Crystal & Space group & Case & Method & Remark & Cell volume per atom [Å³ per atom] & measured \\
\hline
cubic Laves phase Au$_{2}$Bi & - & - & GGA-PBEsol & - & 21.1 & volume = 20.87 Å³/atom (diffraction) \\
La$_{2}$Ag$_{3}$Pd$_{3}$Al$_{4}$ & Amm2, orthorhombic & -1.6% (100) biaxial strain & PET-MAD-S 1.6 (machine-learned potential) & - & 18.8 & - \\
Cu & Fm-3m & at 8 GPa & PBE+D3(BJ) & - & 10.8 & Cu (Fm-3m) at ambient pressure: volume = 11.60 Å³/atom (diffraction) \\
Cd$_{3}$Zn$_{2}$S$_{3}$Se$_{2}$ & R3m, rhombohedral & - & GGA-PBEsol & - & 23.8 & - \\
MgZn6O7 & C2/m & - & MACE-MPA-0 (machine-learned potential) & - & 10.1 & - \\
HfNbCN & R3m, rhombohedral & - & GGA-PBE & - & 11.6 & - \\
P$_{4}$S$_{5}$ & P2$_{1}$/m, monoclinic & - & SevenNet-l3i5+D3(BJ) (machine-learned potential) & doubtful: it relaxed to a cell whose proportions differ from the given one's by over 8% & 21.8 & volume = 23.20 Å³/atom (diffraction) \\
WVO$_{4}$ & Cmmm, orthorhombic & - & PET-OMat-S (machine-learned potential) & doubtful: it relaxed to a cell whose proportions differ from the given one's by over 8% & 11.5 & - \\
ordered W$_{0.5}$Mo$_{0.5}$Si$_{2}$ & C2/m, monoclinic & -3% (001) biaxial strain & PET-MAD-S 1.6 (machine-learned potential) & - & 12.7 & - \\
Be & P6$_{3}$/mmc, hexagonal & - & GGA-PBE & - & 7.8 & volume = 8.11 Å³/atom (diffraction) \\
PtRhNiAl$_{3}$ & P3m1, trigonal & - & vdW-DF-C09 & - & 13.4 & - \\
kappa-Co$_{3}$AlC & - & - & GGA-PBEsol & - & 10.1 & - \\
cubic perovskite PbSnO$_{3}$ & Pm$\bar{3}$m, cubic & - & CHGNet 0.3.0 (machine-learned potential) & - & 14.1 & PbSnO3 (Fd-3m): volume = 15.39 Å³/atom (diffraction) \\
BaSrTiNbO$_{6}$ & F$\bar{4}$3m, cubic & - & GGA-PBEsol & - & 12.8 & - \\
In$_{2}$Ga$_{2}$NSb$_{3}$ & R3m, rhombohedral & - & PET-OMAD-S (machine-learned potential) & - & 26.8 & - \\
TiNbN$_{2}$ & P4/mmm, tetragonal & - & rVV10 & - & 10.5 & - \\